Benchmark for C20H14F4I2N4O2 (P-1)

### Volume
| source | value | notes |
|---|---|---|
| r2SCAN+rVV10 | 11.35 Å³/atom | calculated |
| experiment | 11.90 Å³/atom | 150 K, diffraction |